First-principles data

- FePtNi6 in P4/mmm, +2% uniaxial strain along [110]: DFT (PBE) N(E) within ~0.2 eV of E_F 1.260 states/eV per atom, spin polarization near E_F -66.58 %, largest local magnetic moment (spin contribution) 2.879 μB, elastic strain energy 3.416 meV atom⁻¹, σ (uniaxial, tension positive) 4.488 GPa
- PtNi3 in Cmmm, no. 65: EAM (force field) mean atomic volume 11.5 Å³/atom
- theta-Ni2Si in P63/mmc: SevenNet-0 (machine-learned potential) mean atomic volume 10.9 Å³/atom [observed: volume 10.22 Å³/atom (diffraction)]
- Ruddlesden–Popper Li2SrTa2O7 in I4/mmm, no. 139, +2.4% biaxial strain parallel to (001): DFT (PBE) lattice strain perpendicular to the (001) planes -2.762 %